Calculated properties

With r²SCAN, we obtain for NiFeC2O6 (R-3) a net magnetic moment μ of 0.60 μB/atom. Calculations on a sheet of SnGeCr4Si2Se12 with HSE yield a net magnetic moment μ of 0.60 μB/atom. With GGA-PBE, we obtain for a (110) slab of CoFe3B2 (Fmm2) (5.4 Å slab) a net magnetic moment μ of 1.28 μB/atom. With PBE+D3(BJ), we obtain for a 2D sheet of VTiSe2Te2 (Pm) (2-layer slab) a net magnetic moment μ of 0.22 μB/atom. Calculations on V3NbSe8 (C2/m) with GGA-PBEsol yield a net magnetic moment μ of 0.30 μB/atom. With AM05, we obtain for the (10-10) surface of MnFeTe2 (P-3m1) (7.0 Å film) a net magnetic moment μ of 1.26 μB/atom. With GGA-PBEsol, we obtain for a (100)-oriented film of NiRu (~8 Å thick ({111} of the parent cubic lattice), outermost Ni replaced by Co) a net magnetic moment μ of 0.47 μB/atom. With GGA-PBE, we obtain for FeCoNi2B2 (Fmm2) a net magnetic moment μ of 0.54 μB/atom. With GGA-PBE, we obtain for a (010) slab of HFeSe2 (Pnnm) (8.9 Å slab) a net magnetic moment μ of 0.50 μB/atom. Calculations on AlZnMn2 (P4/mmm) with GGA-PBEsol yield a net magnetic moment μ of 1.25 μB/atom. Calculations on a (110) film of Nb (about 12 Å thick, with Mn for the outermost Nb) with GGA-PBE yield a net magnetic moment μ of 1.39 μB/atom. With LDA, we obtain for a (001) slab of Co2Fe (I4/mmm) (10.6 Å slab) a net magnetic moment μ of 1.85 μB/atom. With GGA-PBE, we obtain for MnTiSr2O6 (P4/mmm) a net magnetic moment μ of 0.30 μB/atom. Calculations on rock-salt MnO (Fm-3m) with PW91 (remark: not the ground state) yield a net magnetic moment μ of 2.37 μB/atom. With LDA, we obtain for the (110) surface of MnZn (Pm-3m) (4.2 Å film) (remark: not the ground state) a net magnetic moment μ of 1.42 μB/atom. Calculations on a (010) slab of VTiO4 (Pc) (13.7 Å slab) with r²SCAN yield a net magnetic moment μ of 0.17 μB/atom. Calculations on a 2D sheet of brucite-type H2FeO2 (3-layer slab) with rev-vdW-DF2 yield a net magnetic moment μ of 0.80 μB/atom. Calculations on a (110) slab of NiCoFe2 (Pmmm) (8.1 Å slab) with LDA yield a net magnetic moment μ of 1.84 μB/atom. Calculations on CoMnP (Pnma) with WC yield a net magnetic moment μ of 1.00 μB/atom. When it is measured, the net moment is 1.01 μB/atom (from the magnetisation). Calculations on a (100) slab of CrTiO4 (Pmn21) (7.3 Å slab) with r²SCAN yield a net magnetic moment μ of 0.33 μB/atom. With r²SCAN, we obtain for a (001) film of Cr (about 10 Å thick, with Fe for the outermost Cr) (remark: doubtful) a net magnetic moment μ of 0.61 μB/atom. With r²SCAN, we obtain for CoFeP (Pnma) a net magnetic moment μ of 0.71 μB/atom. With GGA-PBE, we obtain for a (001)-oriented film of Ta (roughly 10 Å in thickness, outermost Ta sites occupied by Fe) (remark: doubtful) a net magnetic moment μ of 0.54 μB/atom. Calculations on Mo2CuLi2O8 (P-1) with PBE0 yield a net magnetic moment μ of 0.08 μB/atom.